{"compound": "TaNi2 intermetallic", "space_group": "P6/mmm", "system": "in the unit cell of MoNi2", "method": "rMS-RPBEl", "net magnetic moment [μB per atom]": 0.0}
{"compound": "ZrAgIn", "space_group": "F-43m", "method": "HSE", "remark": "doubtful: the gap is so narrow that the bands may be crossed or inverted", "computed band gap [eV]": 0.1}
{"compound": "indium gallium phosphide InGa2P3", "space_group": "Imm2", "method": "PET-OMat-S (machine-learned potential)", "mean lattice thermal conductivity at 300 K [W/(m K)]": 40.01, "mean lattice thermal conductivity at 300 K with a single isotope of each element [W/(m K)]": 41.31}
{"compound": "InGa3Sb3As", "space_group": "Pmm2", "system": "+1.5% uniaxial strain along [100]", "method": "SOGGA", "remark": "without LO-TO splitting", "highest zone-center phonon frequency [cm⁻¹]": 237}
{"compound": "barium aluminum tantalum oxide Ba2AlTaO6", "space_group": "Fm-3m", "method": "GGA-PBEsol", "mean electron effective mass [electron masses]": 0.84}
{"compound": "ScBiSbInO6", "space_group": "R3", "system": "external pressure of 2 GPa", "method": "r²SCAN", "change in volume [%]": -4.114}
{"compound": "HfTi3Si2C6", "space_group": "P3m1", "system": "biaxially strained by +0.75% in the (0001) plane", "method": "r²SCAN", "remark": "doubtful", "mean electronic relative permittivity": 13.39, "long-wavelength refractive index (mean over directions)": 3.660}
{"compound": "lanthanum molybdenum oxide La6MoO12", "space_group": "R-3", "system": "biaxially strained by +1.5% in the (10-10) plane", "method": "r²SCAN", "static dielectric constant": 35}
{"compound": "cesium thallium chloride Cs4TlCl5", "space_group": "I4", "system": "under uniaxial strain of -1.2% in the [100] direction", "method": "r²SCAN", "energy relative to the unstrained cell [meV/atom]": 0.356, "uniaxial stress, positive in tension [GPa]": -0.229}
{"compound": "cadmium lead selenide Cd3PbSe4", "space_group": "Pm-3m", "method": "GGA-PBEsol", "formation energy [eV per atom]": -0.5}
{"compound": "zirconium tantalum titanium germanide ZrTaTi2Ge2", "space_group": "P4mm", "method": "PET-OMat-S (machine-learned potential)", "lowest optical phonon at the zone centre (negative if imaginary) [cm⁻¹]": 99.32}
{"compound": "Sc2CH2", "space_group": "P-3m1", "system": "biaxially strained by +0.5% in the (0001) plane", "method": "PET-OMat-S (machine-learned potential)", "lowest optical phonon at the zone centre (negative if imaginary) [cm⁻¹]": 198.3}
{"compound": "cadmoselite (CdSe)", "system": "+1.12% shear deformation between [1-100] and [0001]", "method": "GGA-PBEsol", "remark": "without LO-TO splitting", "highest zone-center phonon frequency [cm⁻¹]": 184}
{"compound": "HgAsOSe", "space_group": "C2", "method": "WC", "formation energy [eV per atom]": -0.4}
{"compound": "zinc-blende CdS", "space_group": "F-43m", "system": "under uniaxial strain of -1% in the [001] direction", "method": "PET-OMAD-S (machine-learned potential)", "volume [Å³ per atom]": 25, "lab value": "unstrained CdS (F-43m): volume = 24.81 Å³/atom (diffraction)"}
{"compound": "FeV", "space_group": "Pm-3m", "system": "-1% biaxial strain in the (001) plane", "method": "r²SCAN+SOC", "remark": "doubtful", "density of states within about 0.2 eV of the Fermi level [states/eV per atom]": 0.888, "largest spin moment on one atom [μB]": 2.378, "largest orbital moment on one atom, in size [μB]": 0.039, "lab value": "unstrained FeV (Pm-3m): ordered moment = 0.9 μB (for Fe, ordered alloy, sublattice average, slight atomic disorder, neutron diffraction)"}
{"compound": "Lu2NS", "space_group": "R3m", "method": "r²SCAN", "resistivity at 300 K [μΩ cm]": 44}
{"compound": "4H-Au", "space_group": "P63/mmc", "method": "HSE", "remark": "without LO-TO splitting", "highest zone-center phonon frequency [cm⁻¹]": 139}
{"compound": "BaSrAgBi intermetallic", "space_group": "F-43m", "system": "biaxially strained by +1.5% in the (111) plane", "method": "HSE", "computed smallest direct gap [eV]": 0.578, "energy relative to the unstrained cell [meV/atom]": 2.726, "mean in-plane stress, positive in tension [GPa]": 0.810}
{"compound": "cubic perovskite BaNbO3", "space_group": "Pm-3m", "method": "r²SCAN", "volume [Å³ per atom]": 14, "lab value": "volume = 13.18 Å³/atom (diffraction)"}
{"compound": "ZrCuGa intermetallic", "space_group": "P-6m2", "method": "rev-vdW-DF2", "density of states within about 0.4 eV of the Fermi level [states/eV per atom]": 0.518}
{"compound": "zinc nickel vanadium oxide Zn5NiV4O16", "space_group": "C2/m", "method": "LDA+U", "largest spin moment on one atom [μB]": 1.692}
{"compound": "Ti2Ru3Al intermetallic", "space_group": "Cmmm", "method": "r²SCAN+SOC", "volume [Å³ per atom]": 14}
{"compound": "ZrPd2Ag intermetallic", "space_group": "I4/mmm", "method": "MACE-MPA-0 (machine-learned potential)", "lowest optical phonon at the zone centre (negative if imaginary) [cm⁻¹]": 130.9}
{"compound": "TiTaCr4 intermetallic", "space_group": "F-43m", "system": "+2% biaxial strain in (110), no Poisson relaxation", "method": "GGA-PBEsol", "density of states within about 0.2 eV of the Fermi level [states/eV per atom]": 0.655, "energy relative to the unstrained cell [meV/atom]": 16.90, "mean in-plane stress, positive in tension [GPa]": 9.837}
{"compound": "Ta2W2Ir intermetallic", "space_group": "I4/mmm", "method": "r²SCAN", "remark": "without LO-TO splitting", "highest zone-center phonon frequency [cm⁻¹]": 196}
{"compound": "Sr2PtAl", "space_group": "R3m", "method": "WC", "lowest optical phonon at the zone centre (negative if imaginary) [cm⁻¹]": 73.15}
{"compound": "La2Al2Te", "space_group": "R-3m", "method": "HSE", "computed band gap [eV]": 0.0}
{"compound": "MgHfPd2 intermetallic", "space_group": "Fm-3m", "method": "AM05", "lowest optical phonon at the zone centre (negative if imaginary) [cm⁻¹]": 103.4}
{"compound": "HfIr2Ga intermetallic", "space_group": "I4/mmm", "method": "HSE", "lowest optical phonon at the zone centre (negative if imaginary) [cm⁻¹]": 127.0}
{"compound": "Pb2Hg4Se3S3", "space_group": "P1", "system": "biaxially strained by +1% in the (001) plane", "method": "r²SCAN", "volume [Å³ per atom]": 30}
{"compound": "calcium aluminum niobium oxide Ca2AlNbO6", "space_group": "I4/m", "method": "GGA-PBEsol", "volume [Å³ per atom]": 11}